CeAsO4 (I41/a): theory against experiment

Lattice constant a: calculated: DFT-PBEsol 5.154 Å | measured: 5.146 Å (powder X-ray diffraction)
Lattice constant c: calculated: DFT-PBEsol 11.49 Å | measured: 11.754 Å (powder X-ray diffraction)